Simulation summary

Compound & Symmetry & Case & Functional & Remark & Result & measured \\
\hline
cubic TaPb2FeO6 & #225 & under uniaxial strain of -2% in the [001] direction & PBE & not the ground state & highest spin moment of any atom 3.891 μ_B; strain energy per atom 41.18 meV atom⁻¹; axial stress under uniaxial loading (tensile positive) -9.253 GPa & unstrained TaPb2FeO6 (alloy, R3m): ordered moment 3.08 μB (for Fe, 10 K, neutron powder diffraction) \\
Cr2OSe & P-4m2 & spins ferromagnetic & HSE03 & - & highest spin moment of any atom 2.410 μ_B & - \\
monoclinic FeRbTe2 & #15 & (100) plane strained biaxially by -1.5% & r2SCAN & - & highest spin moment of any atom 3.296 μ_B & - \\
Nb2Co12P7 & P-6 & - & PBE & - & highest spin moment of any atom 0.900 μ_B & - \\